## Ag5Cu2 intermetallic in I4/mmm
PBEsol results
remark: without LO-TO splitting
highest phonon wavenumber at q = 0 (without LO–TO splitting): 218 1/cm

## BaSrZn2Sn2 intermetallic in P-3m1
MACE-MPA-0 (machine-learned potential) results
remark: without LO-TO splitting
highest phonon wavenumber at q = 0 (without LO–TO splitting): 166 1/cm

## Ti2Nb2MoNi intermetallic in P4mm
PBEsol results
remark: without LO-TO splitting
highest phonon wavenumber at q = 0 (without LO–TO splitting): 279 1/cm

## lanthanum scandium aluminum oxide (LaScAl2O6) in P4/mmm
SevenNet-0 (machine-learned potential) results
remark: without LO-TO splitting
highest phonon wavenumber at q = 0 (without LO–TO splitting): 797 1/cm

## Hg2Mg2SeTe3 in P3m1
PET-OMat-S (machine-learned potential) results
remark: without LO-TO splitting
highest phonon wavenumber at q = 0 (without LO–TO splitting): 260 1/cm

## SrAlGeH in P3m1, (10-10) biaxial strain, ε = +2%
PBEsol results
remark: without LO-TO splitting
highest phonon wavenumber at q = 0 (without LO–TO splitting): 1204 1/cm
expt.: unstrained SrAlGeH (P3m1): highest zone-centre phonon 1250 cm⁻¹ (powder, infrared and inelastic neutron scattering)

## zirconium dialuminide (ZrAl2) in P6222
PET-OMat-S (machine-learned potential) results
remark: without LO-TO splitting
highest phonon wavenumber at q = 0 (without LO–TO splitting): 291 1/cm

## C6H18Cr2N12 in R-3, at 4 GPa
rVV10 results
remark: without LO-TO splitting
highest phonon wavenumber at q = 0 (without LO–TO splitting): 3408 1/cm